{"formula": "trigonal TiW₃Al₂C₂", "sg": "P3m1", "xc": "DFT (PBEsol)", "lowest q = 0 optical phonon frequency ν_opt (minus sign if imaginary) [cm⁻¹]": 65.16, "phonon-limited basal-plane resistivity at 300 K [μΩ-cm]": 20.60, "300 K lattice-scattering resistivity along c [μΩ-cm]": 162.2, "e-ph coupling constant": 0.384, "conduction-electron mean free path at 300 K [nm]": 5.920}
{"formula": "Heusler ZrCu₂In", "expt.": "volume = 16.15 Å³/atom (diffraction)", "xc": "PET-OMAD-S (machine-learned potential)", "average volume per atom [Å^3/atom]": 15.9}
{"formula": "alpha-rhombohedral B", "expt.": "B (amorphous): smallest direct gap = 1.38 eV (film, from spectral dependence of imaginary permittivity, optical constants)", "xc": "HSE06@PBE", "calculated minimum direct band gap [eV]": 2.289}
{"formula": "rock-salt TiC", "expt.": "volume = 10.13 Å³/atom (diffraction)", "xc": "GFN1-xTB (tight binding)", "average volume per atom [Å^3/atom]": 9.8}
{"formula": "cubic ordered Na₀.₅Li₁.₅O", "sg": "Pn-3m", "xc": "DFT (PBEsol)", "electron band mass [m_0]": 0.54}
{"formula": "tetragonal AlBP₂", "sg": "P-4m2", "xc": "DFT (PBEsol)", "elastic constant C33 [GPa]": 237.7, "elastic constant C44 [GPa]": 88.28, "Poisson's ratio (Voigt–Reuss–Hill average)": 0.234, "hardness (Vickers, empirical estimate) [GPa]": 11.31, "polycrystalline P-wave velocity [km/s]": 9.032, "transverse acoustic velocity vT in polycrystalline form [km/s]": 5.325}
{"formula": "trigonal PtRu₂", "sg": "P-3m1", "xc": "DFT-LDA", "density of states within about 0.2 eV of the Fermi energy [states/eV per atom]": 1.024, "mean Fermi speed [10⁵ m/s]": 5.242}
{"formula": "hexagonal CdS", "expt.": "thermal conductivity = 20 W/(m K) (283 K, handbook value), thermal conductivity = 14 W/(m K) (greenockite, in the basal plane), thermal conductivity = 0.2 W/(cm K) (wurtzite, along c)", "xc": "PET-OMat-S (machine-learned potential)", "lowest q = 0 optical phonon frequency ν_opt (minus sign if imaginary) [cm⁻¹]": 43.92, "lattice thermal conductivity (κxx + κyy + κzz)/3 at 300 K [W/(m K)]": 15.18, "lattice thermal conductivity κ⊥ (normal to c) at 300 K [W/(m K)]": 14.45, "phonon thermal conductivity along the c-axis at 300 K [W/(m K)]": 16.65, "isotopically pure lattice thermal conductivity κ_pure at 300 K, averaged over x, y and z [W/(m K)]": 15.89}
{"formula": "YNiSb", "sg": "F-43m", "case": "+1.2% biaxial strain in the (001) plane", "xc": "LDA+SOC", "calculated energy band gap [eV]": 0.20}
{"formula": "O3-LiCoO₂", "case": "at 5 GPa", "xc": "r2SCAN meta-GGA", "remark": "doubtful", "harmonic mean of the directional hole effective masses [m_0]": 4.235}
{"formula": "β-cristobalite SiO2", "sg": "I-42d", "expt.": "SiO2 (P42/mnm): optical gap = 8.75 eV (single crystal, 290 K, optical absorption threshold)", "xc": "GW (G₀W₀@PBE)", "calculated minimum direct band gap [eV]": 9.030}
{"formula": "RbYS2", "sg": "R-3m", "xc": "WC", "incompressibility [GPa]": 46}
{"formula": "trigonal CsAu₃Se₂", "sg": "P-3m1", "xc": "WC", "formation enthalpy [eV per atom]": -0.39}
{"formula": "B19 WIr", "sg": "Pmma", "case": "+0.75% biaxial strain in the (001) plane", "xc": "DFT (PBEsol)", "e-ph coupling constant": 0.449, "conduction-electron mean free path at 300 K [nm]": 8.217}
{"formula": "hexagonal CaIn₂", "sg": "P6₃/mmc", "xc": "DFT (PBE)", "formation enthalpy [eV per atom]": -0.45}
{"formula": "cubic MoRu₂Al", "sg": "Fm-3m", "xc": "DFT (PBEsol)", "density of states within about 0.2 eV of the Fermi energy [states/eV per atom]": 1.120, "mean Fermi speed [10⁵ m/s]": 2.335, "arithmetic mean of the Voigt and Reuss shear moduli [GPa]": 96.28, "VRH Young's modulus [GPa]": 257.8, "elastic constant C11 [GPa]": 359.3, "elastic constant C12 [GPa]": 219.6}
{"formula": "hexagonal ordered Si₀.₅Ge₀.₅", "sg": "P-6m2", "xc": "DFT (PBEsol)", "elastic constant C33 [GPa]": 189.8, "elastic constant C44 [GPa]": 43.59, "Poisson's ratio (Voigt–Reuss–Hill average)": 0.221, "hardness (Vickers, empirical estimate) [GPa]": 8.468, "polycrystalline P-wave velocity [km/s]": 6.301, "transverse acoustic velocity vT in polycrystalline form [km/s]": 3.772}
{"formula": "L12 Pt₃Sc", "expt.": "formation enthalpy = -380 kJ/mol", "xc": "PET-OMAD-S (machine-learned potential)", "formation enthalpy [eV per atom]": -1.05}
{"formula": "TaMo3", "sg": "P4/mmm", "xc": "DFT (PBEsol)", "intrinsic resistivity at 300 K [μΩ-cm]": 4.4}
{"formula": "hexagonal ordered Hf₀.₅Ti₀.₅N", "sg": "P-6m2", "xc": "r2SCAN meta-GGA", "density of states within about 0.2 eV of the Fermi energy [states/eV per atom]": 0.266, "mean Fermi speed [10⁵ m/s]": 4.985, "Drude plasma energy ħω_p averaged over directions [eV]": 4.194, "ħω_p,ab [eV]": 3.234, "ωp ∥ c [eV]": 5.643, "direction-averaged resistivity scaling figure of merit (ρ0λ) [10⁻¹⁶ Ω m²]": 15.22}
{"formula": "tetragonal YC₂", "sg": "I4/mmm", "case": "+2.25% shear strain between [001] and [100]", "xc": "DFT (PBEsol)", "lowest q = 0 optical phonon frequency ν_opt (minus sign if imaginary) [cm⁻¹]": 340.0}
{"formula": "trigonal Hf₂N₂S", "sg": "P-3m1", "case": "at 3 GPa", "xc": "DFT (PBEsol)", "calculated energy band gap [eV]": 0.79}
{"formula": "hexagonal TiNb₂C", "sg": "P6₃/mmc", "xc": "DFT (PBEsol)", "lowest q = 0 optical phonon frequency ν_opt (minus sign if imaginary) [cm⁻¹]": -73.29}
{"formula": "Al2PAs", "sg": "R3m", "xc": "DFT (PBEsol)", "electron band mass [m_0]": 0.31}
{"formula": "oldhamite (CaS)", "case": "at 2 GPa", "xc": "PET-OMAD-S (machine-learned potential)", "arithmetic mean of the Voigt and Reuss shear moduli [GPa]": 42.44, "VRH Young's modulus [GPa]": 104.3, "elastic constant C11 [GPa]": 149.5, "elastic constant C12 [GPa]": 21.46, "elastic constant C44 [GPa]": 32.05, "Poisson's ratio (Voigt–Reuss–Hill average)": 0.229}
{"formula": "double perovskite Cs2AgInBr6", "sg": "Fm-3m", "case": "on the lattice of Cs2AgBiBr6", "xc": "WC", "elastic constant C11 [GPa]": -33.86, "elastic constant C12 [GPa]": 44.41, "elastic constant C44 [GPa]": 7.42}
{"formula": "lonsdaleite Si", "expt.": "Si (Fd-3m): volume = 20.02 Å³/atom (298 K, diffraction)", "xc": "modified Tersoff (force field)", "average volume per atom [Å^3/atom]": 20.0}
{"formula": "trigonal AuPd₂In", "sg": "P-3m1", "xc": "DFT (PBEsol)", "formation enthalpy [eV per atom]": -0.21}
{"formula": "marcasite FeS₂", "sg": "Pnnm", "case": "at 5 GPa", "xc": "GW (G₀W₀@LDA)", "remark": "doubtful: the step to a band edge, which was taken from another method's bands, may not hold here", "calculated energy band gap [eV]": 0.64}
{"formula": "rock-salt LaP", "sg": "Fm-3m", "expt.": "volume = 27.18 Å³/atom (diffraction)", "xc": "DFT-LDA", "average volume per atom [Å^3/atom]": 26.2}
{"formula": "cubic Be₃HgTe₄", "sg": "P-43m", "xc": "DFT (PBEsol)", "ρ_calc [g/cm³]": 6.133, "average distance from each atom to its closest neighbor [Å]": 2.504, "lattice parameter a [Å]": 5.846, "average distance from Hg to its 4 nearest neighbors [Å]": 2.732, "average distance from Be to its 4 nearest neighbors [Å]": 2.472}
{"formula": "perovskite KMgF₃", "case": "at 3 GPa", "xc": "HSE06@PBE", "calculated energy band gap [eV]": 9.84}